Cd2SnZnO4 (Amm2, #38), under 6 GPa by DFT-LDA → theoretical smallest direct gap 1.747 eV
SnS2 (Fd-3m, #227) by PBE+D3(BJ) → E − E(I-42d) -109.0 meV atom⁻¹
ordered ZnSn0.5Ge0.5N2 (Pc, #7), +1.5% strain applied along the [001] axis by DFT (PBE) (remark: doubtful: the differences between the cells may be largely numerical noise or rounding) → CBM effective mass 0.09 m0
Ga5Al3Se6S2 (P3m1) by PBE+D3(BJ) → lattice constant a 3.718 angstrom, c lattice constant 31.86 angstrom, density 4.213 g/cm^3, mean nearest-neighbor separation 2.437 angstrom, shortest Al–neighbor distance in the first coordination shell 2.446 angstrom, longest Al bond length in the first coordination shell 2.562 angstrom
Ni (Fm-3m, #225), ↑↓↑↓ spin stacking of (001) planes by RPBE → theoretical band gap 0.00 eV; vs measured: Ni (Fm-3m): band gap 0 eV (a metal, no gap)
Al5B2P7 (Imm2, #44), +1.5% (001) biaxial strain by PET-OMat-S+D3(BJ) (machine-learned potential) → V/N 17.7 A^3/atom
ordered SnS1.5Se0.5 (P3m1, #156), -1% (0001) biaxial strain by PET-MAD-S 1.6+D3(BJ) (machine-learned potential) → strain energy 2.346 meV atom⁻¹, average in-plane stress (σ_xx + σ_yy)/2 (tensile > 0) -1.606 GPa
ilmenite-type MnSnO3, +3% (0001) biaxial strain by DFT (PBE) → net spin moment 0.00 μ_B/atom
VGe3 (Pm-3n, #223), +1.5% strain applied along the [111] axis by r2SCAN meta-GGA → DOS near E_F (about ±0.2 eV) 0.469 states/eV per atom, max. atomic spin moment m_s 1.794 Bohr magnetons
MgV4O8 (F-43m) by DFT (PBE) → formation energy from the elements -2.31 eV per atom
SrHg2PAs (P4mm, #99) by TPSS (remark: doubtful) → DOS near E_F (about ±0.2 eV) 0.084 states/eV per atom
In4AlGaSe3S3 (Cm, #8), -2% (001) biaxial strain by PBE+D3(BJ) → harmonic mean of the directional hole effective masses 0.431 m0, strain energy 4.133 meV atom⁻¹, average in-plane stress (σ_xx + σ_yy)/2 (tensile > 0) -1.400 GPa